With MGGAC, we obtain for orthorhombic PtSnSe₄ (space group Imma) a calculated band gap of 0.97 eV. With hybrid DFT (HSE06), we obtain for tetragonal AlZnPdRh (space group P4mm) ([110] axis strained by +3%, remaining dimensions unchanged) a calculated band gap of 0.00 eV. With AM05, we obtain for MoAu2Cu (space group P4/mmm) a calculated band gap of 0.00 eV. With DFT (LDA), we obtain for Rb4Na2PAs (space group P-6m2) (on the lattice of K4Na2PAs) a calculated band gap of 0.47 eV. Calculations on orthorhombic NiRbCsO₂ (space group Cmcm) with DFT (LDA) yield a calculated band gap of 0.84 eV. Calculations on rhombohedral B₂NP (space group R3m) (under biaxial strain of +1.5% in the (0001) plane, other dimensions fixed) with DFT (LDA) yield a calculated band gap of 0.47 eV. With HSEsol, we obtain for rhombohedral ordered Hg₀.₂Cd₀.₈S₀.₂Te₀.₈ (space group R3m) a calculated band gap of 0.67 eV. Calculations on monoclinic FeCrV₄Nb₆ (space group C2/m) with hybrid DFT (HSE06) yield a calculated band gap of 0.00 eV. With LC-ωPBE, we obtain for tetragonal Al₂CuLiSe₄ (space group I4̄) a calculated band gap of 7.84 eV. With hybrid DFT (HSE06), we obtain for tetragonal Zn₂MgO₃ (space group I4/mmm) (+1.5% biaxial strain parallel to (001)) a calculated band gap of 3.29 eV. Measurements on Zn2MgO3 (alloy, P63mc) find a band gap of 3.99 eV (film, optical transmission). With r2SCAN+rVV10, we obtain for monoclinic ordered PbCaI₀.₅Br₃.₅ (space group Cm) a calculated band gap of 3.35 eV. With hybrid DFT (HSE06), we obtain for tetragonal Ge₃Si₁₁ (space group I4̄m2) (cell parameters taken from Sn₃Si₁₁) a calculated band gap of 1.17 eV. Calculations on RbHI2 (space group I4/mcm) (on the lattice of CsHI2) with PBEsol+D3(BJ) yield a calculated band gap of 3.94 eV. With mBEEF, we obtain for Hf2ZrSe2Te4 (space group P3m1) a calculated band gap of 0.00 eV. Calculations on monoclinic V₃Ba₂O₉ (space group P2₁) (ε_[001] = +0.75%, uniaxial) with HSEsol yield a calculated band gap of 2.66 eV. With RS-DDH, we obtain for orthorhombic-II HfO₂ (-1.2% biaxial strain parallel to (001)) a calculated band gap of 5.12 eV. In experiments on unstrained HfO2 (monoclinic, P21/c), the band gap is 5.7 eV. Calculations on scheelite-type HfSiO₄ (space group I4₁/a) (+1.2% biaxial strain parallel to (110)) with GLLB-SC yield a calculated band gap of 7.91 eV. When unstrained HfSiO4 (amorphous) is measured, the band gap is 6.0 eV. With MS-B86bl, we obtain for hexagonal Ga₅PtSc₃ (space group P6̄2m) a calculated band gap of 0.00 eV. With hybrid DFT (HSE06), we obtain for cubic AlSr₂AsO₆ (space group Fm3̄m) a calculated band gap of 3.29 eV. Calculations on monoclinic BiCaSe₃ (space group C2/m) with DFT (r2SCAN) yield a calculated band gap of 1.54 eV. Calculations on Al2CO (space group P-4m2) (+2% biaxial strain in the (001) plane, other dimensions held) with TM yield a calculated band gap of 1.20 eV. Calculations on orthorhombic NiIrW₂ (space group Pmm2) (ε_[100] = +1.5%, uniaxial) with hybrid DFT (HSE06) yield a calculated band gap of 0.00 eV. Calculations on tetragonal In₃HfY₂ (space group P4/mmm) (cell parameters taken from Sc₂HfIn₃) with DFT (LDA) yield a calculated band gap of 0.00 eV. With DD-RSH-CAM, we obtain for tetragonal ordered Al₂Sn₀.₅Si₀.₅Te (space group I4̄) a calculated band gap of 1.51 eV. Calculations on tetragonal Nb₄N₅ (space group I4/m) (under biaxial strain of +1.6% in the (001) plane, other dimensions fixed) with HSEsol yield a calculated band gap of 0.00 eV. With DFT-PBEsol, we obtain for anticotunnite Li₂O (ε_[010] = +0.5%, uniaxial) a calculated band gap of 5.62 eV. Experimentally, unstrained Li2O (Fm-3m) has a band gap of 8.0 eV. With mTASK, we obtain for tetragonal Al₂GaN₃ (space group I4/mmm) a calculated band gap of 4.18 eV. Measurements on Al2GaN3 (alloy, P63mc) find a band gap of 4.87 eV (film, optical transmittance and reflectance). With DD-r2SCANH, we obtain for orthorhombic InScLuF₇ (space group Amm2) a calculated band gap of 6.65 eV. With DFT (LDA), we obtain for Cu2CdSiSeSTe2 (space group P1) a calculated band gap of 0.49 eV. With SCAN, we obtain for tetragonal TiHfN₂O (space group I4mm) a calculated band gap of 1.38 eV. With hybrid DFT (HSE06), we obtain for tetragonal CuLa₂LiO₂S₂ (space group P4̄m2) (+0.8% biaxial strain parallel to (100)) a calculated band gap of 3.31 eV. With WC, we obtain for tetragonal GaKS₂ (space group I4/mcm) a calculated band gap of 2.79 eV.